Simulation summary

Within optB88-vdW, TaW2TiSe8 (space group Pmm2) (remark: doubtful: it includes the strain energy of another functional's geometry) is found to have a formation energy from the elements of -0.69 eV atom⁻¹.
Within PBE, CaAgOF (space group P4/nmm) is found to have a formation energy from the elements of -1.95 eV atom⁻¹.
AlB5N4Sb2 (space group Cm) was studied in PBEsol, where its formation energy from the elements equals -0.34 eV atom⁻¹.
Within SevenNet-0 (machine-learned potential), Hf2ZrSiO8 (space group I-4m2) is found to have a formation energy from the elements of -3.16 eV atom⁻¹.
Li2GeMoO6 (space group R-3) was studied in r²SCAN, where its formation energy from the elements equals -2.12 eV atom⁻¹.
Within PBE+D3(BJ), GaScN2 (space group P-4m2) is found to have a formation energy from the elements of -1.03 eV atom⁻¹.
CuSnO2 (space group P4mm) was studied in rev-vdW-DF2, where its formation energy from the elements equals -0.96 eV atom⁻¹.
MnWO4 (space group Cmmm) (FM ordering) was studied in WC (remark: doubtful: it includes the strain energy of another functional's geometry), where its formation energy from the elements equals -1.91 eV atom⁻¹. Measurements on MnWO4 (P2/c) find a formation enthalpy of -1305 kJ/mol, or -2.255 eV/atom (powder, 298.15 K).
Ba2RuTaO6 (space group P4/mmm) was studied in LDA, where its formation energy from the elements equals -2.82 eV atom⁻¹.
Within PBE+U, RbK2CrF6 (space group Fm-3m) is found to have a formation energy from the elements of -3.06 eV atom⁻¹.
Within PBE+D3, NaLaS2 (space group I41/amd) is found to have a formation energy from the elements of -2.02 eV atom⁻¹.
Cu2As2O7 (space group C2) was studied in PBE (remark: not the ground state), where its formation energy from the elements equals -0.90 eV atom⁻¹.
ScGaAlN3 (space group Imm2) was studied in SevenNet-l3i5 (machine-learned potential), where its formation energy from the elements equals -1.03 eV atom⁻¹.
InBN2 (space group P-6m2) was studied in SevenNet-l3i5 (machine-learned potential) (remark: doubtful: it includes the strain energy of another functional's geometry), where its formation energy from the elements equals 0.91 eV atom⁻¹.
V3NbC3Si (space group Immm) was studied in LDA, where its formation energy from the elements equals -0.07 eV atom⁻¹.
Within WC, HfNbTi2Si4 (space group Pmmm) (remark: doubtful: it includes the strain energy of another functional's geometry) is found to have a formation energy from the elements of -0.52 eV atom⁻¹.